DFT results

When tetragonal ordered Sn0.5Ge0.5C7 (space group P-4m2) is calculated with DFT-PBE, the ρ is 4.862 g/cc, the average nearest-neighbor distance is 1.672 Å, the cell parameter a is 5.577 Å, the lattice constant c is 3.948 Å and the average distance from the C site to its 4 nearest neighbors is 1.691 Å.
We ran PBE+D3(BJ) on monoclinic ordered HfSe1.5Te0.5 (space group Cm) (P3m1-type ordering) and found that its ρ is 7.897 g/cc and its average nearest-neighbor distance is 2.700 Å.
We ran DFT-PBE on tetragonal AuSiSm (space group P4/nmm) and found that its ρ is 9.313 g/cc, its average nearest-neighbor distance is 2.818 Å, its cell parameter a is 4.382 Å, its lattice constant c is 6.970 Å and its average distance from the Au site to its 4 nearest neighbors is 2.651 Å.
We ran DFT-PBEsol on tetragonal AuLaSb2 (space group P4/nmm) and found that its ρ is 9.512 g/cc, its average nearest-neighbor distance is 3.009 Å, its cell parameter a is 4.419 Å, its lattice constant c is 10.36 Å and its average distance from the Au site to its 8 nearest neighbors is 2.982 Å. Experimentally, it has a = 4.434, c = 10.472 Å (tetragonal ZrCuSi2 type, powder XRD).
We ran DFT-PBE on tetragonal CaMgN4Ta2 (space group I-4m2) and found that its ρ is 8.960 g/cc, its average nearest-neighbor distance is 2.204 Å, its cell parameter a is 4.440 Å, its lattice constant c is 9.069 Å and its average distance from the Ca site to its 6 nearest neighbors is 2.266 Å.
We ran DFT-r2SCAN on Sr2ZrTiO6 (space group Fm-3m) (-1% uniaxial strain along [001]) and found that its ρ is 5.239 g/cc, its average nearest-neighbor distance is 2.138 Å, its shortest Ti–neighbor distance in the first coordination shell is 1.934 Å, its distance from Ti to its farthest first-shell neighbor is 1.961 Å and its mean transverse normal strain is 0.215 %.
We ran DFT-PBE on CoTe (space group P63/mmc) and found that its ρ is 8.720 g/cc, its average nearest-neighbor distance is 2.629 Å, its cell parameter a is 3.932 Å, its lattice constant c is 5.307 Å and its average distance from the Co site to its 8 nearest neighbors is 2.635 Å. In experiments on it, the density is 8.77 g/cm³ (B8) and a = 3.886, c = 5.36 Å (NiAs type).
When TaI4 (space group P4/mcc) is calculated with DFT-PBEsol, the ρ is 5.195 g/cc, the average nearest-neighbor distance is 2.913 Å, the cell parameter a is 8.259 Å, the lattice constant c is 6.453 Å and the average distance from the I site to its 5 nearest neighbors is 3.281 Å.
We ran DFT-PBE on orthorhombic NbSi2V (space group Cmmm) and found that its ρ is 5.731 g/cc, its average nearest-neighbor distance is 2.507 Å, its cell parameter a is 3.421 Å, its unit-cell edge length b is 4.493 Å, its lattice constant c is 7.542 Å and its average distance from the Nb site to its 12 nearest neighbors is 2.817 Å.
When GaAl2Sb3 (space group I-4m2) is calculated with DFT-PBEsol, the ρ is 4.650 g/cc, the average nearest-neighbor distance is 2.662 Å, the cell parameter a is 4.353 Å, the lattice constant c is 18.43 Å and the average distance from the Sb site to its 4 nearest neighbors is 2.664 Å.
We ran DFT-PBE on tetragonal AuGeSc (space group P4222) and found that its ρ is 7.905 g/cc, its average nearest-neighbor distance is 2.775 Å, its cell parameter a is 6.433 Å and its lattice constant c is 6.386 Å.
We ran rev-vdW-DF2 on SnGe3S4 (space group Pm) and found that its ρ is 4.415 g/cc, its average nearest-neighbor distance is 2.482 Å, its cell parameter a is 4.307 Å, its unit-cell edge length b is 3.767 Å, its lattice constant c is 10.78 Å and its β (conventional cell) is 90.18 deg.
When B-Ta2O5 (space group C2/c) is calculated with DFT-PBE, the ρ is 8.444 g/cc, the average nearest-neighbor distance is 1.907 Å, the cell parameter a is 12.94 Å, the unit-cell edge length b is 4.928 Å, the lattice constant c is 5.595 Å and the β (conventional cell) is 103.1 deg. When it is measured, a = 12.785, b = 4.854, c = 5.528 Å (X-ray powder diffraction, on the paper's own axes). When Ta2O5 (rhombic) is measured, the density is 8.2 g/cm³.
When tetragonal ordered In0.5Ga0.25Al0.25N (space group I-42m) is calculated with DFT-PBE, the ρ is 5.898 g/cc and the average nearest-neighbor distance is 1.996 Å.
We ran DFT-PBE on κ-carbide AlCCo3 and found that its ρ is 6.992 g/cc, its average nearest-neighbor distance is 2.011 Å, its cell parameter a is 3.714 Å and its average distance from the Al site to its 12 nearest neighbors is 2.626 Å.
When cubic Ru4TaTi (space group F-43m) is calculated with DFT-PBE, the ρ is 11.35 g/cc, the average nearest-neighbor distance is 2.680 Å, the cell parameter a is 7.182 Å and the average distance from the Ru site to its 6 nearest neighbors is 2.539 Å.
When hexagonal GeNi3Si2Ti3 (space group P-62m) is calculated with DFT-PBEsol, the ρ is 6.332 g/cc, the average nearest-neighbor distance is 2.406 Å, the cell parameter a is 6.072 Å, the lattice constant c is 3.684 Å and the average distance from the Ni site to its 12 nearest neighbors is 2.647 Å.
When cubic Ni4ZnZr (space group F-43m) (under biaxial strain of +1.6% in the (110) plane) is calculated with DFT-PBEsol, the ρ is 8.550 g/cc, the average nearest-neighbor distance is 2.479 Å, the shortest Ni–neighbor distance in the first coordination shell is 2.315 Å, the distance from Ni to its farthest first-shell neighbor is 2.423 Å and the ε⊥ (normal to the (110) plane) is -1.336 %.
We ran DFT-PBEsol on trigonal AlGa2In3Sb6 (space group P3m1) and found that its ρ is 5.416 g/cc, its average nearest-neighbor distance is 2.713 Å, its cell parameter a is 4.461 Å, its lattice constant c is 22.09 Å and its average distance from the Sb site to its 4 nearest neighbors is 2.743 Å.
We ran DFT-PBEsol on TiNbC (space group R3m) and found that its ρ is 6.341 g/cc, its average nearest-neighbor distance is 2.120 Å, its cell parameter a is 3.093 Å, its lattice constant c is 14.48 Å and its average distance from the Nb site to its 3 nearest neighbors is 2.164 Å.
When rhombohedral AlBiO6Sc2 (space group R3) is calculated with DFT-PBE, the ρ is 5.724 g/cc, the average nearest-neighbor distance is 2.021 Å, the cell parameter a is 5.394 Å, the lattice constant c is 14.57 Å and the average distance from the Bi site to its 3 nearest neighbors is 2.265 Å.
When MoSn2S3Se3 (space group P3m1) is calculated with rev-vdW-DF2, the ρ is 5.449 g/cc, the average nearest-neighbor distance is 2.596 Å, the cell parameter a is 3.619 Å, the lattice constant c is 17.91 Å and the average distance from the Mo site to its 6 nearest neighbors is 2.599 Å.
We ran DFT-PBEsol on LiAlHf2O6 (space group Pmm2) and found that its ρ is 6.457 g/cc, its average nearest-neighbor distance is 1.960 Å, its cell parameter a is 3.431 Å, its unit-cell edge length b is 9.153 Å, its lattice constant c is 3.987 Å and its average distance from the Al site to its 8 nearest neighbors is 2.519 Å.
We ran DFT-PBEsol on monoclinic MgO3Zn2 (space group Cm) (Cm-type order, 39% pairs of dissimilar atoms) and found that its ρ is 4.740 g/cc, its average nearest-neighbor distance is 1.969 Å, its cell parameter a is 11.82 Å, its unit-cell edge length b is 3.260 Å, its lattice constant c is 7.617 Å and its β (conventional cell) is 104.3 deg.
We ran DFT-PBE on rhombohedral lithium auride (space group R-3m) and found that its ρ is 10.43 g/cc, its average nearest-neighbor distance is 2.743 Å, its cell parameter a is 2.955 Å, its lattice constant c is 12.88 Å and its shortest interatomic distance involving Au is 2.743 Å.
When rock-salt lithium fluoride ([001] axis strained uniaxially by -1%) is calculated with DFT-PBE, the ρ is 2.586 g/cc, the average nearest-neighbor distance is 2.009 Å, the shortest Li–neighbor distance in the first coordination shell is 2.009 Å, the distance from Li to its farthest first-shell neighbor is 2.036 Å and the mean transverse normal strain is 0.298 %. As measured, unstrained LiF (rock-salt, Fm-3m) has a density of 2.6 g/cm³.
When hexagonal BrGa2Sb (space group P-6m2) is calculated with rev-vdW-DF2, the ρ is 4.721 g/cc, the average nearest-neighbor distance is 2.683 Å, the cell parameter a is 3.719 Å and the average distance from the Sb site to its 3 nearest neighbors is 2.753 Å.
We ran DFT-r2SCAN on chalcopyrite silver aluminum disulfide and found that its ρ is 3.902 g/cc, its average nearest-neighbor distance is 2.333 Å, its cell parameter a is 5.723 Å, its lattice constant c is 10.34 Å and its average distance from the Al site to its 4 nearest neighbors is 2.256 Å. When it is measured, the density is 3.94 g/cm³ (chalcopyrite) and a = 5.707, c = 10.28 Å (chalcopyrite, 298 K).
We ran DFT-PBEsol on orthorhombic GaOSeTl (space group Pmm2) and found that its ρ is 6.921 g/cc, its average nearest-neighbor distance is 2.206 Å, its cell parameter a is 3.069 Å, its unit-cell edge length b is 3.693 Å, its lattice constant c is 7.813 Å and its average distance from the Tl site to its 2 nearest neighbors is 2.686 Å.
When trigonal Cl9Rb3Sb2 (space group P321) is calculated with DFT-PBEsol, the ρ is 3.040 g/cc, the average nearest-neighbor distance is 2.757 Å, the cell parameter a is 7.527 Å, the lattice constant c is 9.117 Å and the average distance from the Rb site to its 12 nearest neighbors is 3.760 Å.
We ran DFT-PBE on tetragonal ordered Mg0.5Zn0.5F2 (space group I41/amd) and found that its ρ is 4.298 g/cc, its average nearest-neighbor distance is 2.175 Å, its cell parameter a is 5.041 Å, its lattice constant c is 10.08 Å and its average distance from the Mg site to its 8 nearest neighbors is 2.171 Å.
We ran DFT-PBEsol on hexagonal carborundum (space group P-6m2) and found that its ρ is 3.715 g/cc, its average nearest-neighbor distance is 2.081 Å, its cell parameter a is 2.846 Å, its lattice constant c is 2.555 Å and its shortest interatomic distance involving Si is 2.081 Å. Experimentally, SiC (alpha, wurtzite, P63mc) has a density of 3.21 g/cm³ (300 K).